When V₂TiSi₆ (space group C222) is calculated with r2SCAN, the enthalpy of formation is -0.5 eV per atom. When BaSe (space group Pm-3m) is calculated with MS-PBEl, the volume per atom is 32 Å3/atom. When BaSe (Fm-3m) is measured, the volume is 35.94 Å³/atom (diffraction).